{"formula": "epsilon-GaTe", "sg": "P-6m2", "case": "P substituting for Te (site 1 of 2), 1 in 16", "xc": "PBE0", "calculated highest occupied to lowest unoccupied eigenvalue gap [eV]": 0.000}
{"formula": "alpha-PbO2-type germanium oxide (1 0 0) surface", "case": "film thickness 6.5 Å", "xc": "r2SCAN", "CBM depth below vacuum [eV]": 6.23}
{"formula": "bismuth gallium oxide BiGaO3", "sg": "C2/m", "xc": "PBEsol", "remark": "doubtful: it includes the strain energy of another functional's geometry", "heat of formation [eV per atom]": -1.47}
{"formula": "gamma-gallium(II) selenide", "case": "Br_Se defect (site 2 of 2), 7.14% Br doping, -1.5% biaxial strain in the (0001) plane", "xc": "PBE+D3(BJ)", "cell parameter a [Å]": 3.717, "unit-cell edge length c [Å]": 24.02, "mean dopant-site bond length (CN = 3) [Å]": 2.650, "relative change in volume per atom [%]": -0.127}
{"formula": "L11 PtCu (10-10) surface", "case": "film thickness 6.3 Å", "xc": "PBE", "mean nearest-neighbour (NN) spacing [Å]": 2.588, "z_max − z_min of the slab's atomic positions [Å]": 5.263, "minimum distance between any two atoms [Å]": 2.541}
{"formula": "tetragonal GeS2", "sg": "I-42d", "case": "(110) surface, 5.9 Å film", "xc": "rev-vdW-DF2", "CBM depth below vacuum [eV]": 4.43}
{"formula": "WGeSi", "sg": "I4mm", "case": "(110) surface, 11.5 Å film", "xc": "PW91", "remark": "doubtful: it includes the strain energy of another functional's geometry", "E_surf [J m⁻²]": 1.89}
{"formula": "zinc silicon nitride (11-20) surface", "sg": "R3m", "case": "film thickness 9.2 Å", "xc": "HSE06@PBE", "CBM depth below vacuum [eV]": 3.94}
{"formula": "tetragonal SrSnO3", "sg": "I4/mcm", "xc": "PBE", "mean atomic volume [Å3/atom]": 13.7, "measured": "SrSnO3 (Pnma): volume = 13.07 Å³/atom (diffraction)"}
{"formula": "anhydrous sodium sulfate-V", "case": "Pt_Na defect, sublattice concentration 1/8", "xc": "HSE06@PBE", "calculated max. energy gap near EF [eV]": 2.882, "calculated highest occupied to lowest unoccupied eigenvalue gap [eV]": 2.882, "total spin moment ms of the cell [μB]": 1, "highest spin moment of any atom [μB]": 0.748}
{"formula": "SnPbGe2Si2", "sg": "Cm", "xc": "PBEsol", "heat of formation [eV per atom]": 0.17}
{"formula": "AuSb2", "sg": "Pa-3", "case": "neutral Au vacancy, 24-atom cell, Au-rich", "xc": "PET-OMat-S (machine-learned potential)", "E_form [eV]": 1.17}